formula; symmetry; functional; incompressibility [GPa]; experimental value
HoVO4; I41/a; DFT-r2SCAN; 164; bulk modulus = 160 GPa (powder, high-pressure XRD in argon)
tetragonal K4OBr2; #139; DFT-r2SCAN; 18; -
tetragonal V2NbP; #86; DFT-r2SCAN; 210; -
monoclinic Ru2Ba3O9; #15; r²SCAN+U; 73; -